Formula, Symmetry, System, experiment, Functional, Remark, Calculated energy gap [eV]
orthorhombic Cd2BaAs2, "Pnma, orthorhombic", -, "Cd2BaAs2 (CaAl2Si2-type trigonal, P-3m1): band gap 0.4 eV (ceramic, four-probe electrical resistivity versus temperature)", HSE06+D3, -, 0.8
Be2SnP2Se, I-4m2, -, -, DD-r²SCANH with spin-orbit coupling, -, 2.5
cubic gallium(III) nitride (GaN), "Fm-3c, cubic", start: r²SCAN, "GaN (2H, P63mc): band gap 3.4 eV", GW (G0W0 from r²SCAN), -, 3.7
CaPt3O7, R-3, -, -, DFT-HSE06, -, 2.9
triclinic OF8S, "P1, triclinic", -, -, HSE06+D3, -, 6.6
ScSbSe3, P63/m, -, -, DFT-HSE06, -, 1.6
monoclinic Nb3TiTe3I5, "Cm, monoclinic", -, -, DFT-HSE06, -, 1.1
Al2CTe, Pna21, -, -, r²SCANh, -, 2.4
triclinic Ga2Si2O7, "P-1, triclinic", -, -, DFT-r2SCAN, -, 4.6
trigonal tantalum carbosulfide (Ta2CS2), "P-3m1, trigonal", -, -, vdW-DF-cx, -, 0.0
tetragonal Zr3Si2, "P4/mbm, tetragonal", -, -, DFT-PBEsol, -, 0.0
orthorhombic HgGeSe3, "C2221, orthorhombic", -, -, DFT-HSE06, -, 1.7
tetragonal TiCu2Cs2Se4, "P42/mcm, tetragonal", -, -, r²SCAN+rVV10, -, 1.5
cubic Pd6CeO8, "Fm-3m, cubic", -, -, DFT-HSE06, -, 2.5
orthorhombic AlNaAs4, "Pnma, orthorhombic", -, -, DFT-HSE06, -, 0.8
cubic In16Mn7CdO32, "P-43m, cubic", -, -, r²SCAN+U, -, 1.3
KGeH3, Pnma, -, -, DFT-HSE06, -, 3.7
SrY2O4, Pnma, -, band gap 6.1 eV (vacuum-ultraviolet reflectance), r²SCAN+rVV10, -, 4.2
CsFeAlH6, P-3m1, -, -, r²SCAN+rVV10, -, 2.0
rhombohedral CdSb2I2, "R-3m, rhombohedral", -, -, DFT-HSE06, -, 1.2
hexagonal caesium dichlorobromide (CsBrCl2), "P63/mmc, hexagonal", start: r²SCAN, -, GW (G0W0 from r²SCAN), -, 5.0
takedaite (tricalcium diborate), -, -, -, DFT-r2SCAN, -, 5.7
monoclinic SnHfO4, "P21/c, monoclinic", -, -, DD-RSH-CAM with spin-orbit coupling, -, 5.5
cubic InIr3B, "Pm-3m, cubic", -, -, DFT-r2SCAN, -, 0.0
hexagonal Ta3GdO6, "P6322, hexagonal", -, -, DFT-HSE06, -, 2.1
hexagonal SnTi2ZrRa4O12, "P63mc, hexagonal", -, -, DFT-HSE06, -, 4.3
orthorhombic boron trioxide (B2O3), "P212121, orthorhombic", -, "B2O3 (α, hexagonal, P3121): band gap 9.0 eV", HSE06+D3, -, 8.1
rhombohedral PbGe2Te4, "R-3m, rhombohedral", -, -, rev-vdW-DF2, -, 0.0
hexagonal Y2PrSr2As4Br, "P63/mmc, hexagonal", -, -, DFT-HSE06, 4f levels left out, 0.3
rhombohedral PZT 50/50 (Pb2ZrTiO6), "R3m, rhombohedral", -, -, r²SCANh, -, 3.8
KSrTiTaO6, Cm, -, -, evGW0, -, 3.6
monoclinic IrGaPtTeS2, "P21, monoclinic", -, -, DFT-HSE06, -, 0.4